{"compound": "Pd2SrAs2", "space_group": "No. 139", "system": "cell parameters taken from SrFe2As2", "method": "GGA-PBE", "density of states within about 0.2 eV of the Fermi level [states/eV per atom]": 0.811, "Drude plasma energy (mean over directions) [eV]": 4.675, "Drude plasma energy (in the basal plane) [eV]": 3.658, "Drude plasma energy (along c) [eV]": 6.229, "resistivity times mean free path, ρλ (mean over directions) [10⁻¹⁶ Ω m²]": 11.12, "resistivity times mean free path, ρλ (in the basal plane) [10⁻¹⁶ Ω m²]": 15.83}
{"compound": "Ga3PAs2", "space_group": "No. 9", "system": "(010) biaxial strain, ε = +2.25%", "method": "GLLB-SC", "hole mass (harmonic mean over directions) [m_e]": 0.140}
{"compound": "Sn2Ni2CuAg3", "space_group": "No. 115", "method": "BLYP", "density of states within about 0.2 eV of the Fermi level [states/eV per atom]": 0.443}
{"compound": "ZrLi8O6", "space_group": "No. 148", "method": "WC", "computed smallest direct gap [eV]": 5.189}
{"compound": "PdIr3GeSi3", "space_group": "No. 6", "method": "GGA-PBE", "remark": "doubtful: it includes the strain energy of another functional's geometry", "formation energy [eV per atom]": -0.56}
{"compound": "Ni3Co2Si10", "space_group": "No. 71", "system": "ε_[100] = +1.5%, uniaxial", "method": "DFT-LDA", "remark": "doubtful: the average over energy may be far from the value at the Fermi level itself, and can even change the other way", "density of states within about 0.4 eV of the Fermi level [states/eV per atom]": 0.180}
{"compound": "AlBr3", "system": "sheet", "method": "PET-OMat-S (machine-learned potential)", "lowest optical phonon at the zone centre (negative if imaginary) [cm⁻¹]": 64.17}
{"compound": "trigonal Se", "method": "PBEsol+D3(BJ)", "remark": "doubtful: the gap is so narrow that the bands may be crossed or inverted", "computed smallest direct gap [eV]": 0.162, "experiment": "smallest direct gap 1.95 eV (at an unstated temperature)"}
{"compound": "ordered Cd0.2Zn0.8S0.8Te0.1Se0.1", "space_group": "No. 6", "system": "ε_[100] = +1.5%, uniaxial", "method": "Stillinger-Weber (force field)", "volume [Å³ per atom]": 22.1}
{"compound": "Ag2GeS3", "space_group": "Cc", "method": "GGA-PBE", "mean electron effective mass [electron masses]": 0.09}
{"compound": "SiO2", "space_group": "No. 227", "method": "r2SCAN meta-GGA", "computed band gap [eV]": 5.98, "experiment": "SiO2 (quartz, P3121): band gap 9.0 eV (approximate)"}
{"compound": "ordered YAl0.5Ga0.5O3", "space_group": "No. 146", "method": "r2SCAN meta-GGA", "remark": "doubtful", "hole mass (harmonic mean over directions) [m_e]": 1.838}
{"compound": "Ga3P2As", "space_group": "No. 44", "method": "DFT-LDA", "hole mass (harmonic mean over directions) [m_e]": 0.172}
{"compound": "ordered Hf0.5Zr0.5N", "space_group": "No. 123", "method": "DFT-LDA", "density of states within about 0.2 eV of the Fermi level [states/eV per atom]": 0.319, "mean Fermi velocity [10⁵ m/s]": 9.877}
{"compound": "Zn6S3Te2Se", "space_group": "P31m", "method": "GGA-PBEsol", "computed smallest direct gap [eV]": 0.562}
{"compound": "HfZrTi2O8", "space_group": "P2", "method": "GGA-PBEsol", "remark": "without LO-TO splitting", "highest zone-center phonon frequency [cm⁻¹]": 809}
{"compound": "cubic Na3SbSe4", "system": "(001) biaxial strain, ε = -1%", "method": "GGA-PBEsol", "volume [Å³ per atom]": 25.1, "experiment": "unstrained Na3SbSe4 (I-43m): volume 26.38 Å³/atom (diffraction)"}
{"compound": "Fe", "space_group": "No. 139", "system": "shear strain of +4.5% between the [100] and [001] directions", "method": "SCAN", "density of states within about 0.4 eV of the Fermi level [states/eV per atom]": 1.056, "largest spin moment on one atom [μB]": 2.186, "experiment": "unstrained Fe (γ (fcc)): ordered moment 0.7 μB (for Fe, precipitates in fcc copper, 1.5-4.6 K, neutron diffraction)"}
{"compound": "anatase TiO2", "space_group": "No. 141", "method": "GGA-PBEsol", "lowest optical phonon at the zone centre (negative if imaginary) [cm⁻¹]": 139.7, "mean electronic relative permittivity": 6.716, "long-wavelength refractive index (mean over directions)": 2.591, "birefringence (extraordinary less ordinary index)": -0.113, "experiment": "electronic permittivity 6.25 (anatase, at 600 nm), refractive index 2.45 (anatase), size of the birefringence 0.073 (anatase, at 589 nm)"}
{"compound": "PbGeO2", "space_group": "No. 99", "method": "rev-vdW-DF2", "hole mass (harmonic mean over directions) [m_e]": 1.161, "shear modulus (Hill average) [GPa]": 19.60, "Young's modulus (Hill average) [GPa]": 50.94, "elastic constant C11 [GPa]": 86.57, "elastic constant C12 [GPa]": 82.36}
{"compound": "Ge2Sb2SeTe4", "space_group": "No. 8", "system": "(001) biaxial strain, ε = +0.8%", "method": "GGA-PBEsol", "volume [Å³ per atom]": 29.3}
{"compound": "GeTiO3", "space_group": "R-3", "system": "-1% biaxial strain in the (0001) plane", "method": "rev-vdW-DF2", "strain normal to the (0001) plane [%]": 0.953}
{"compound": "rutile GeO2", "space_group": "No. 136", "system": "ε_[100] = +1.6%, uniaxial", "method": "PET-MAD-S 1.6 (machine-learned potential)", "volume [Å³ per atom]": 9.4, "experiment": "unstrained GeO2 (P42/mnm): volume 9.26 Å³/atom (diffraction)"}
{"compound": "AuMn3La2Si4", "space_group": "No. 115", "method": "GGA-PBEsol", "density of states within about 0.2 eV of the Fermi level [states/eV per atom]": 0.681, "spin polarisation near the Fermi level [%]": -18.90, "largest spin moment on one atom [μB]": 2.947}
{"compound": "ZnGeN2", "space_group": "No. 156", "method": "GGA-PBEsol", "volume [Å³ per atom]": 11.5, "experiment": "ZnGeN2 (Pna21): volume 11.40 Å³/atom (diffraction)"}
{"compound": "CsCl-type AgLi", "method": "r²SCAN+D3(BJ)", "volume [Å³ per atom]": 14.9, "experiment": "volume 15.90 Å³/atom (diffraction)"}
{"compound": "FeCo2NiB2", "space_group": "Fmm2", "system": "-2% biaxial strain in the (100) plane", "method": "GGA-PBE", "net magnetic moment [μB per atom]": 0.65}
{"compound": "SnSi5C6", "space_group": "No. 156", "method": "PET-OMat-S (machine-learned potential)", "lowest optical phonon at the zone centre (negative if imaginary) [cm⁻¹]": 95.90}
{"compound": "CsCl-type PdCa", "method": "RPBE", "volume [Å³ per atom]": 23.2}
{"compound": "FeNiLuO4", "space_group": "No. 160", "method": "GGA-PBE", "lattice constant a [Å]": 3.419, "lattice constant c [Å]": 24.50, "density [g/cm³]": 7.101, "mean distance to the nearest neighbour [Å]": 1.965, "shortest distance from Ni to its first shell of neighbours [Å]": 1.968, "longest distance from Ni to its first shell of neighbours [Å]": 2.204}
{"compound": "Ni2CoSi6", "space_group": "No. 71", "method": "r2SCAN meta-GGA", "volume [Å³ per atom]": 12.7}
{"compound": "Y2La", "space_group": "No. 187", "method": "PET-OMAD-S (machine-learned potential)", "volume [Å³ per atom]": 32.3}